Compound	Space group	Case	Theory	Remark	Result	observed
Al₅C₃N	#186	biaxial ε∥ = +1.5%, (101̄0) plane	DFT-r2SCAN	-	strain-induced change in total energy 5.979 meV/atom; mean biaxial stress (tension positive) 5.539 GPa	-
Te₄Sb₃AsCl₄	#8	-	DFT (LDA)	-	directional harmonic mean hole mass ⟨1/mh*⟩⁻¹ 0.436 m0	-
ordered Mg₀.₂₅Cd₀.₇₅S₀.₂₅Te₀.₇₅	#38	-	LAK	doubtful: it includes the strain energy of another functional's geometry	ΔHf -0.8 eV/atom	-
Pd₇Al	#225	-	AM05	-	ΔHf -0.3 eV/atom	-
orthorhombic PtSi	Pnma	+1% uniaxial strain along [001]	DFT-HSE06	-	mean atomic volume 15 Å^3/atom	unstrained PtSi (Pnma): volume = 14.95 Å³/atom (diffraction)
MoP	P-6m2	+2% biaxial strain in the (11-20) plane, other dimensions held	DFT-r2SCAN	-	mean NN distance 2.484 angstrom; d_min(P–first shell) 2.484 angstrom; longest P–neighbour distance in the first coordination sphere 2.496 angstrom	-
RhCuAl2	Fm-3m	-	DFT-PBEsol	-	density of states within about 0.2 eV of the Fermi energy 0.351 states/eV per atom; Fermi velocity averaged over the Fermi surface 8.470 10⁵ m/s; G_VRH 54.77 GPa; polycrystalline Young's modulus (Hill) 148.4 GPa; elastic stiffness coefficient c11 196.9 GPa; elastic stiffness coefficient c12 156.9 GPa	-
Ca₄N₂HCl	#166	-	DFT-r2SCAN	-	cell length a 3.605 angstrom; unit-cell parameter c 37.19 angstrom; ρ 2.675 g/cm^3; mean NN distance 2.514 angstrom	-
Sr2SnI6	C2/m	-	HSE06+D3(BJ)	-	incompressibility 16 GPa	-
GeZr2C3	P3m1	-	r2SCAN-L	doubtful	electron band mass 0.61 m0	-
Hf₆CuAg₅	#35	-	DFT-PBEsol	-	lowest ω_opt(Γ) (< 0 if imaginary) 51.12 1/cm	-
PtAl₄Si	#166	-	PET-OMat-S (machine-learned potential)	-	elastic stiffness coefficient c44 40.44 GPa; Poisson's ratio (Voigt–Reuss–Hill average) 0.320; polycrystalline P-wave velocity 5.335 km/s; vt (polycrystal) 2.747 km/s; elastic Debye temperature θD 350.8 K	-
RuPd₅	#189	+3% strain along [112̄0], no Poisson relaxation	DFT-PBEsol	-	density of states within about 0.2 eV of the Fermi energy 1.955 states/eV per atom; strain-induced change in total energy 12.29 meV/atom; uniaxial stress σ (positive in tension) 8.588 GPa	-
Zn₃S₂Se	#160	-	Stillinger-Weber (force field)	-	mean atomic volume 21 Å^3/atom	-
Mg2ZnO3	Immm	-	DFT-HSE06	-	mean atomic volume 9 Å^3/atom	-
ordered In₀.₂Al₀.₈Sb	#119	-	r2SCAN+D3(BJ)	-	computed direct band gap 1.342 eV	-
AlHF₂	#15	-	DFT-r2SCAN	-	vt (polycrystal) 4.641 km/s; elastic Debye temperature θD 693.5 K	-
Y₃Zn₂Ga	#123	-	DFT-PBEsol	-	density of states within about 0.2 eV of the Fermi energy 0.890 states/eV per atom; G_VRH 37.60 GPa; polycrystalline Young's modulus (Hill) 95.53 GPa; elastic stiffness coefficient c11 98.67 GPa; elastic stiffness coefficient c12 51.11 GPa; elastic stiffness coefficient c13 56.32 GPa	-
Na₂HgSiS₄	#121	-1.5% [110] uniaxial strain	SCAN	-	computed energy gap 1.6 eV	-
Mn₂Pt₃Cu	#123	-	PBEsol+DMFT	-	largest lasting magnetic moment of any d shell in the paramagnetic regime 3.757 Bohr magnetons; instantaneous d-shell moment (maximum over sites) 3.889 Bohr magnetons	-
AuCu2Zn	I4/mmm	-	DFT-r2SCAN	-	mean atomic volume 14 Å^3/atom	-
BeAg₂TiS₄	#121	-3% [100] uniaxial strain	DFT-r2SCAN	-	lowest ω_opt(Γ) (< 0 if imaginary) 47.23 1/cm	-
Ti3InN	Pm-3m	+2% biaxial strain in the (001) plane, other dimensions held	DFT (LDA)	without LO-TO splitting	highest Γ-point phonon frequency 601 1/cm	-
AgIn₄Sb	#12	-	DFT-PBEsol	without LO-TO splitting	highest Γ-point phonon frequency 132 1/cm	-
YNi	#221	-	WC	-	mean atomic volume 19 Å^3/atom	YNi (Pnma): volume = 20.34 Å³/atom (diffraction)
ordered In₀.₅Ga₀.₅S	#11	+2.4% (010) biaxial strain, out-of-plane dimension fixed	r2SCANh	-	computed direct band gap 2.094 eV	-
PtSb2	Fm-3m	-	DFT-HSE06	without LO-TO splitting	highest Γ-point phonon frequency 130 1/cm	PtSb2 (Pa-3): highest zone-centre phonon = 202 cm⁻¹ (single crystal, 295 K, far-infrared reflectivity)
SrCaCdAsSb	#36	-	PET-OMat-S (machine-learned potential)	-	ΔHf -0.9 eV/atom	-
W₅Al	#123	-	PET-OMat-S (machine-learned potential)	-	lowest ω_opt(Γ) (< 0 if imaginary) 83.92 1/cm	-
AgPd2Pt5	Amm2	-	DFT-PBEsol	-	mean atomic volume 15 Å^3/atom	-
Ta₄CN₃	#6	-	DFT (LDA)	-	mean atomic volume 11 Å^3/atom	-
Zr₂PdNi₃Al₂	#156	-	DFT-PBEsol	-	incompressibility 162 GPa	-